First-principles data

Calculations on a Br-for-Se substitution (site 5 of 5) in Ge8SSe7 (#6) (with 14.3% bromine) with LDA+SOC yield a computed width of the largest electronic gap close to EF of 0.284 eV and a computed HOMO-LUMO gap of 0.000 eV.
Calculations on In2GaAlN4 (#6) with MS2 yield a computed width of the largest electronic gap close to EF of 0.576 eV and a computed HOMO-LUMO gap of 0.576 eV.
When LaCrO3 (Pnma) is measured, the band gap is 3.21 eV (powder). When LaCrO3 (orthorhombic perovskite, Pnma) is measured, the ordered moment is 2.5 μB (for Cr, neutron diffraction). Calculations on rhombohedral perovskite LaCrO3 with HSEsol yield a computed width of the largest electronic gap close to EF of 4.280 eV, a computed HOMO-LUMO gap of 4.280 eV and a highest spin magnetic moment among all atomic sites of 2.825 Bohr magnetons.
With SCAN, we obtain for InGa3P4 (#160) a computed width of the largest electronic gap close to EF of 1.383 eV and a computed HOMO-LUMO gap of 1.383 eV.
With DFT-LDA, we obtain for a Sb-for-Ge substitution in Ge3Si3N8 (#146) (1 of 6 replaced) a computed width of the largest electronic gap close to EF of 1.356 eV and a computed HOMO-LUMO gap of 0.000 eV.
With DFT (PBE), we obtain for a neutral O monovacancy (next to 2 Al, 1 Cu and 1 In) in Cu2InAlO4 (#12) (biaxial ε∥ = -0.5%, (001) plane in the ordered lattice's basis, cell size 32 atoms) a computed width of the largest electronic gap close to EF of 1.442 eV and a computed HOMO-LUMO gap of 1.442 eV.
With HSEsol, we obtain for CaCdGeP2 (#186) a computed width of the largest electronic gap close to EF of 0.420 eV and a computed HOMO-LUMO gap of 0.420 eV.
With PBE0, we obtain for Ge2SiN4 (#9) a computed width of the largest electronic gap close to EF of 4.935 eV and a computed HOMO-LUMO gap of 4.935 eV.
Measurements on undoped MgSiN2 (wurtzite-type superstructure, orthorhombic, Pna21) find a band gap of 5.6 eV (powder, X-ray absorption and emission spectroscopy). With r2SCAN meta-GGA, we obtain for a Sb-for-Si substitution in beta-NaFeO2-type MgSiN2 (1 of 8 replaced) a computed width of the largest electronic gap close to EF of 2.265 eV and a computed HOMO-LUMO gap of 0.729 eV.
In the lab, Ba0.5Sr0.5TiO3 (alloy, Pm-3m) shows an optical gap of 3.05 eV (film, spin-coated at 5500 rpm on Si, annealed at 850 C, Tauc plot from reflectance). Calculations on a neutral Ti monovacancy (site 2 of 2) in BaSrTi2O6 (#160) (30-atom supercell) with B3LYP (remark: doubtful: the moment doesn't fit the electron count, so bands are partly filled on this k-mesh) yield a computed width of the largest electronic gap close to EF of 1.389 eV, a computed HOMO-LUMO gap of 0.000 eV, a net μ_spin per cell of 1 Bohr magnetons and a highest spin magnetic moment among all atomic sites of 0.898 Bohr magnetons.
Calculations on Al2Ga2SiO8 (C2/m) with DFT (PBE) yield a computed width of the largest electronic gap close to EF of 3.162 eV and a computed HOMO-LUMO gap of 3.162 eV.
With DFT (PBE), we obtain for a C-for-N substitution (site 6 of 8) in Sn2GeSi3N8 (#6) (with 12.5% carbon) a computed width of the largest electronic gap close to EF of 0.610 eV and a computed HOMO-LUMO gap of 0.258 eV.
As measured, undoped GaP0.2As0.8 (alloy, F-43m) has a band gap of 1.65 eV (300 K, direct, electroreflectance). Calculations on a neutral Ga monovacancy (site 4 of 5) in Ga5PAs4 (#8) (30-atom supercell) with r2SCAN meta-GGA yield a computed width of the largest electronic gap close to EF of 0.765 eV and a computed HOMO-LUMO gap of 0.000 eV.
Calculations on F substituting for O (next to 1 Ge and 2 Si) in GeSiO4 (Cmmm) (1 in 16) with optB86b-vdW yield a computed width of the largest electronic gap close to EF of 2.301 eV and a computed HOMO-LUMO gap of 0.000 eV.
Calculations on an As-for-O substitution (next to 5 Mg and 1 Zn) in Mg4ZnO5 (#12) (1 of 15 replaced) with HSE06@PBE yield a computed width of the largest electronic gap close to EF of 1.868 eV, a computed HOMO-LUMO gap of 1.147 eV, a net μ_spin per cell of 1 Bohr magnetons and a highest spin magnetic moment among all atomic sites of 0.266 Bohr magnetons.
With DFT (PBEsol), we obtain for a neutral N monovacancy (next to 2 Al, 3 In and 1 Sc) in Sc2In3AlN6 (#6) (24-atom supercell) a computed width of the largest electronic gap close to EF of 0.895 eV and a computed HOMO-LUMO gap of 0.000 eV.
As measured, GeO2 (rutile, P42/mnm) has a band gap of 4.68 eV (10 K, optical absorption). Calculations on α-cristobalite GeO2 (P41212) with DFT (PBE) yield a computed width of the largest electronic gap close to EF of 3.475 eV and a computed HOMO-LUMO gap of 3.475 eV.
When GaP (P63mc) is measured, the band gap is 2.19 eV (nanostructure, film, 10 K, photoluminescence excitation). Calculations on a neutral P vacancy in wurtzite GaP (P63mc) (36-atom cell) with DFT (PBEsol) yield a computed width of the largest electronic gap close to EF of 0.621 eV and a computed HOMO-LUMO gap of 0.000 eV.
With HSE06 hybrid DFT, we obtain for a neutral Mo-on-Se antisite (site 4 of 4) in WMo3Se8 (#25) (24-atom supercell) a computed width of the largest electronic gap close to EF of 0.923 eV, a computed HOMO-LUMO gap of 0.923 eV, a net μ_spin per cell of 2 Bohr magnetons and a highest spin magnetic moment among all atomic sites of 2.246 Bohr magnetons.
In experiments on SrTiO3 (I4/mcm), the band gap is 3.2 eV (single crystal, 4.2 K, spectroscopic ellipsometry). With B3LYP, we obtain for antiferrodistortive SrTiO3 a computed width of the largest electronic gap close to EF of 3.684 eV and a computed HOMO-LUMO gap of 3.684 eV.
Calculations on H2MnO2 (C2/m) with rev-vdW-DF2 yield a computed width of the largest electronic gap close to EF of 0.847 eV and a computed HOMO-LUMO gap of 0.847 eV.
Calculations on O substituting for N (next to 3 In and 3 Sc) in Sc2InN3 (P-3m1) (1 in 12) with DFT (PBE) yield a computed width of the largest electronic gap close to EF of 1.066 eV and a computed HOMO-LUMO gap of 0.000 eV.
With HSE06@PBE, we obtain for AuGaGeSe4 (#82) a computed width of the largest electronic gap close to EF of 1.255 eV and a computed HOMO-LUMO gap of 1.255 eV.
In experiments on Ba2ScTaO6 (Fm-3m), the band gap is 4.66 eV (powder, diffuse reflectance). With DFT (PBEsol), we obtain for Ba2ScTaO6 (P4/mmm) a computed width of the largest electronic gap close to EF of 1.009 eV and a computed HOMO-LUMO gap of 1.009 eV.
Measurements on In2O3 (R-3c) find an optical gap of 3.7 eV (corundum (α)). Calculations on corundum-type In2O3 (R-3c) with PBEsol+D3 yield a computed width of the largest electronic gap close to EF of 0.776 eV and a computed HOMO-LUMO gap of 0.776 eV.
Calculations on an In-for-Si substitution in kalsilite KAlSiO4 (#159) (1 of 6 replaced) with DFT (PBEsol) yield a computed width of the largest electronic gap close to EF of 3.976 eV and a computed HOMO-LUMO gap of 0.000 eV.
In the lab, LiGaS2 (Pna21) shows a band gap of 4.15 eV. With HSE06@PBE, we obtain for orthorhombic LiGaS2 a computed width of the largest electronic gap close to EF of 4.176 eV and a computed HOMO-LUMO gap of 4.176 eV.
With rSCAN, we obtain for Ge2BiSbTe5 (R3m) a computed width of the largest electronic gap close to EF of 0.283 eV and a computed HOMO-LUMO gap of 0.283 eV.
Calculations on a neutral Sn monovacancy (site 1 of 3) in Sn3Ge3N8 (#6) (28-atom supercell) with HSEsol yield a computed width of the largest electronic gap close to EF of 1.268 eV, a computed HOMO-LUMO gap of 1.268 eV, a net μ_spin per cell of 4 Bohr magnetons and a highest spin magnetic moment among all atomic sites of 0.632 Bohr magnetons.
With DFT (PBE), we obtain for neutral interstitial Mo in KAlMo2O8 (#164) (36-atom supercell) a computed width of the largest electronic gap close to EF of 1.880 eV and a computed HOMO-LUMO gap of 0.465 eV.
Calculations on W3MoO12 (#99) with rSCAN yield a computed width of the largest electronic gap close to EF of 0.364 eV and a computed HOMO-LUMO gap of 0.364 eV.
Calculations on RbTlO (P4/nmm) with rSCAN yield a computed width of the largest electronic gap close to EF of 0.909 eV and a computed HOMO-LUMO gap of 0.909 eV.